Simulation summary

Compound, Symmetry, Case, experiment, Theory, Remark, Result
Hf2SnGeO8, Cmmm, -, -, DFT-r2SCAN, -, enthalpy of formation -2.8 eV per atom
AlGaIn2P3As, Cm, -, -, PBE0, -, volume 23 Å^3/atom
TiZrSe4, P2/m, (100)-plane biaxial strain: +3%, unstrained TiZrSe4 (P2/m): volume = 23.13 Å³/atom (diffraction), vdW-DF2, -, volume 28 Å^3/atom
CuLi4, I4/mmm, -, -, DFT-PBEsol, without LO-TO splitting, highest optical phonon frequency at Γ 354 cm^-1